{"formula": "Ge3C", "sg": "P6_3mc", "xc": "PET-OMat-S (machine-learned potential)", "lowest Γ-point phonon frequency excluding acoustic modes (imaginary reported as negative) [cm-1]": 55.76}
{"formula": "CSi5", "sg": "Amm2", "xc": "DFT (PBEsol)", "mean density of states in a window of roughly ±0.4 eV centred on E_F [states/eV per atom]": 0.110}
{"formula": "Hf2PbBaO6", "sg": "P4/mmm", "case": "-2.4% biaxial strain in the (001) plane", "xc": "DFT (PBE)", "calculated E_g (direct) [eV]": 3.586}
{"formula": "ordered Hf0.5Ti0.5VO4", "sg": "P2", "xc": "PET-OMat-S (machine-learned potential)", "lowest Γ-point phonon frequency excluding acoustic modes (imaginary reported as negative) [cm-1]": -509.9}
{"formula": "cobalt(II) bromide (CoBr2)", "case": "nanosheet", "xc": "r2SCAN meta-GGA", "in-plane ⟨Y_2D⟩ [N/m]": 37.12, "maximum spin magnetic moment on a single atom [μB]": 2.591}
{"formula": "Fe2NiSi", "sg": "F-43m", "xc": "DFT (PBE)", "cell volume per atom [Å3/atom]": 11.3}
{"formula": "ordered PtSe1.5Te0.5", "case": "nanosheet", "xc": "PBE+D3(BJ)", "a-axis lattice constant [angstrom]": 3.816, "average nearest-neighbor distance [angstrom]": 2.563, "distance between the outermost atomic planes [angstrom]": 7.673}
{"formula": "ZnMg5O6", "sg": "C2/m", "xc": "DFT (PBE)", "electron effective mass m* [mₑ]": 0.33}
{"formula": "ordered Hf0.5Ti0.5O2", "sg": "Pmn2_1", "xc": "GLLB-SC", "calculated E_g (direct) [eV]": 6.114}
{"formula": "Cs3MnO3", "sg": "P21/c", "xc": "PBE+U", "formation enthalpy [eV atom⁻¹]": -1.65}
{"formula": "Ge2Ti2Te5", "sg": "P-3m1", "xc": "r²SCAN+rVV10", "mean density of states in a window of roughly ±0.2 eV centred on E_F [states/eV per atom]": 0.697}
{"formula": "AlSrEu2P3", "sg": "Cmce", "xc": "PBE+U", "cell volume per atom [Å3/atom]": 26.4}
{"formula": "Hg2SeTe", "sg": "R-3m", "xc": "PET-MAD-S 1.6 (machine-learned potential)", "cell volume per atom [Å3/atom]": 26.1}
{"formula": "ordered CsZnCl1.5Br1.5", "sg": "P-6m2", "case": "-1.2% biaxial strain in the (10-10) plane", "xc": "DFT (PBE)", "cell parameter along the c axis [angstrom]": 6.270, "ρ_calc [g/cc]": 3.923, "average nearest-neighbor distance [angstrom]": 2.793, "minimum first-shell coordination distance d_min of Zn [angstrom]": 2.490, "largest Zn–ligand distance in the first coordination shell [angstrom]": 2.651, "out-of-plane strain ε_⊥ for the (10-10) orientation [%]": 0.720}
{"formula": "cubic antiperovskite ZnNi3N", "xc": "PET-OMat-S (machine-learned potential)", "remark": "without LO-TO splitting", "highest Γ-point phonon frequency [cm-1]": 590}
{"formula": "Al5CuNiPt2", "sg": "P3m1", "case": "+0.75% uniaxial strain along [0001]", "xc": "PET-MAD-S 1.6 (machine-learned potential)", "cell volume per atom [Å3/atom]": 16.4}
{"formula": "WNbO4", "sg": "Cmmm", "case": "-2.4% uniaxial strain along [100]", "xc": "r2SCAN meta-GGA", "calculated electronic band gap [eV]": 0.00}
{"formula": "AlFe2W", "sg": "I4/mmm", "xc": "LAK", "magnetic moment [Bohr magnetons per atom]": 0.00}
{"formula": "wurtzite magnesium oxide", "sg": "P6_3mc", "xc": "MACE-MPA-0 (machine-learned potential)", "elastic tensor component C44 [GPa]": 55.74, "Voigt-Reuss-Hill Poisson ratio ν_VRH": 0.318, "speed of sound (longitudinal, polycrystalline) [km s⁻¹]": 8.222, "polycrystalline transverse sound velocity [km s⁻¹]": 4.249, "θ_D^el [K]": 616.8, "expt.": "MgO (Fm-3m): Debye temperature 942 K (298 K, from elastic constants, sound velocities); MgO (cubic, Fm-3m): Poisson's ratio 0.175 (polycrystal, 293 K); MgO (periclase, Fm-3m): longitudinal speed of sound 9.7 km/s (298 K, isotropic aggregate (VRH)); MgO (rock salt, Fm-3m): transverse speed of sound 6.051 km/s (298 K, Hill average of single-crystal elastic constants, ultrasonic pulse)"}
{"formula": "Fe5Ir7B3", "sg": "Pmma", "xc": "DFT (PBE)", "magnetic moment [Bohr magnetons per atom]": 0.00}
{"formula": "Ga3P2Sb", "sg": "I-4m2", "xc": "DFT (PBEsol)", "a-axis lattice constant [angstrom]": 4.006, "cell parameter along the c axis [angstrom]": 16.96, "ρ_calc [g/cc]": 4.794, "average nearest-neighbor distance [angstrom]": 2.423, "minimum first-shell coordination distance d_min of Ga [angstrom]": 2.392, "largest Ga–ligand distance in the first coordination shell [angstrom]": 2.579}
{"formula": "ordered Ge0.5Si2.5N4", "sg": "Pm", "case": "+2% biaxial strain in the (001) plane, other dimensions held", "xc": "HSE06@PBE", "calculated E_g (direct) [eV]": 5.433}
{"formula": "ordered In0.75Al0.25Sb", "sg": "Pm", "case": "+2% uniaxial strain along [100]", "xc": "DFT (PBE)", "a-axis lattice constant [angstrom]": 8.139, "lattice parameter b [angstrom]": 4.574, "cell parameter along the c axis [angstrom]": 15.13, "ρ_calc [g/cc]": 5.063, "average nearest-neighbor distance [angstrom]": 2.804, "minimum first-shell coordination distance d_min of Al [angstrom]": 2.726}
{"formula": "TaLi2O2", "sg": "P-3m1", "case": "+1.5% shear strain between [010] and [100]", "xc": "vdW-DF-cx", "mean density of states in a window of roughly ±0.2 eV centred on E_F [states/eV per atom]": 0.171, "E(ε) − E(0) [meV atom⁻¹]": 0.229, "tangential stress [GPa]": 0.531}
{"formula": "ordered Cd0.5Zn0.5Te", "sg": "R3m", "case": "at 2 GPa", "xc": "DFT (PBE)", "lowest Γ-point phonon frequency excluding acoustic modes (imaginary reported as negative) [cm-1]": 30.53}
{"formula": "molybdenum disulfide (MoS2)", "case": "nanosheet, on the lattice of MoSe2", "xc": "HSE06@PBE", "remark": "doubtful: the step to a band edge, which was taken from another method's bands, may not hold here", "calculated electronic band gap [eV]": 1.53}
{"formula": "Bi2TeI2", "case": "nanosheet", "xc": "DFT-LDA", "mean density of states in a window of roughly ±0.2 eV centred on E_F [states/eV per atom]": 0.553}
{"formula": "CdY4As4S", "sg": "R3m", "xc": "PET-OMat-S (machine-learned potential)", "elastic tensor component C44 [GPa]": 4.32}
{"formula": "2H-lead iodide", "case": "-2.25% biaxial strain in the (0001) plane", "xc": "DFT-LDA", "E(ε) − E(0) [meV atom⁻¹]": 3.799, "mean in-plane stress (negative in compression) [GPa]": -0.708}
{"formula": "zinc-blende indium phosphide", "sg": "F-43m", "xc": "GFN1-xTB (tight binding)", "cell volume per atom [Å3/atom]": 26.7, "expt.": "volume 25.41 Å³/atom (diffraction)"}
{"formula": "Sn3MoS8", "sg": "R-3m", "xc": "PET-MAD-S 1.6 (machine-learned potential)", "remark": "without LO-TO splitting", "highest Γ-point phonon frequency [cm-1]": 338}
{"formula": "cubic potassium cadmium fluoride", "xc": "SevenNet-l3i5+D3(BJ) (machine-learned potential)", "cell volume per atom [Å3/atom]": 17.5, "expt.": "KCdF3 (Pnma): volume 16.13 Å³/atom (diffraction)"}